{"compound": "Li₃Fe₅S₈ (lithium iron sulfide)", "space_group": "No. 82", "method": "r2SCAN+rVV10", "remark": "the magnetic order is undecided", "magnetic moment per atom [μB per atom]": 0.19}
{"compound": "CsSnF3", "space_group": "Cmcm", "method": "hybrid DFT (HSE06)", "computed band-gap energy [eV]": 3.39}
{"compound": "PtAuF₆ (platinum gold fluoride)", "space_group": "No. 2", "method": "DFT (r2SCAN)", "atomic volume [A^3/atom]": 13.9}
{"compound": "Ti₄H₃ (titanium hydride)", "space_group": "No. 131", "method": "DFT (r2SCAN)", "E_form [eV atom⁻¹]": -0.32}
{"compound": "Ti4MoAl5", "space_group": "P4/m", "method": "DFT (r2SCAN)", "E_form [eV atom⁻¹]": -0.41}
{"compound": "KFeRuF₇ (potassium iron ruthenium fluoride)", "space_group": "No. 74", "system": "element: Fe", "method": "r2SCAN+U+V (U and V by linear response)", "maximum local magnetic moment (r2SCAN+U+V) [Bohr magnetons]": 4.12}
{"compound": "KTaN₂ (potassium tantalum nitride)", "space_group": "No. 92", "method": "hybrid DFT (HSE06)", "computed Eg (direct) [eV]": 3.24, "observed": "KTaN2 (Pbca): band gap = 2.5 eV (powder, diffuse reflectance)"}
{"compound": "Hf-Zr compound HfZr₅", "space_group": "No. 47", "method": "DFT (r2SCAN)", "atomic volume [A^3/atom]": 22.9}
{"compound": "NaF₂ (sodium fluoride)", "space_group": "No. 11", "method": "hybrid DFT (HSE06)", "computed Eg (direct) [eV]": 4.07}
{"compound": "Fe(OH)₂F", "space_group": "No. 9", "method": "r2SCAN+U", "maximal altermagnetic spin-splitting energy [eV]": 0.39, "mean altermagnetic band splitting [eV]": 0.061, "altermagnetic (AM) stabilisation energy ΔE = min(E_non-AM) − min(EAM) [meV per magnetic atom]": 52.9}
{"compound": "Ba₃Yb₂O₅Cl₂", "space_group": "No. 139", "method": "r2SCAN+rVV10", "atomic volume [A^3/atom]": 19.4}
{"compound": "NaCaP (sodium calcium phosphide)", "space_group": "No. 189", "method": "DFT (PBE)", "density ρ [g/cc]": 2.27, "ΔE vs. competing phases [meV per atom]": 28, "cohesion energy [eV atom⁻¹]": 2.97}
{"compound": "CaIr₂O₄ (calcium iridium oxide)", "space_group": "No. 166", "method": "r2SCAN+rVV10", "density ρ [g/cc]": 10.39, "cohesion energy [eV atom⁻¹]": 5.38}
{"compound": "dolomite-type MgCd(CO₃)₂", "method": "hybrid DFT (HSE06)", "E_form [eV atom⁻¹]": -1.77}
{"compound": "Lu-Ni compound Lu₂Ni₃", "space_group": "No. 64", "method": "DFT (r2SCAN)", "bulk elastic modulus [GPa]": 119}
{"compound": "ReNF", "space_group": "No. 14", "method": "DFT (r2SCAN)", "bulk elastic modulus [GPa]": 206}
{"compound": "Lu₄Al₂O (lutetium aluminum oxide)", "space_group": "No. 139", "method": "DFT (r2SCAN)", "E_form [eV atom⁻¹]": -1.07}
{"compound": "magnesium ferrite", "space_group": "No. 160", "system": "element: Li", "method": "the filling of voids (a learned potential's choice of filling)", "inserted Li per f.u.": 1}
{"compound": "BaNi₃V₂O₈(OH)₂", "space_group": "No. 166", "method": "DFT (r2SCAN)", "density ρ [g/cc]": 4.64, "ΔE vs. competing phases [meV per atom]": -21, "cohesion energy [eV atom⁻¹]": 5.29}
{"compound": "Er-Pt-Sn compound ErPtSn", "space_group": "No. 189", "method": "DFT (PBE)", "shear modulus μ [GPa]": 54.3, "elastic modulus (E) [GPa]": 140}
{"compound": "KLi₃Br₄ (potassium lithium bromide)", "space_group": "No. 31", "method": "r2SCAN+rVV10", "atomic volume [A^3/atom]": 28.0}
{"compound": "Ag-Au-In-Pb compound Ag₂AuIn₄Pb₂", "space_group": "No. 139", "method": "DFT (r2SCAN)", "shear modulus μ [GPa]": 12.1, "elastic modulus (E) [GPa]": 33.8}
{"compound": "CsMn₂CuAs₂ (cesium manganese copper arsenide)", "space_group": "No. 129", "method": "r2SCAN+rVV10", "magnetic moment per atom [μB per atom]": 0.00}
{"compound": "nickel sulfate", "space_group": "No. 63", "method": "r2SCAN+U", "E_form [eV atom⁻¹]": -1.52, "observed": "formation enthalpy = -872.9 kJ/mol (298.15 K)"}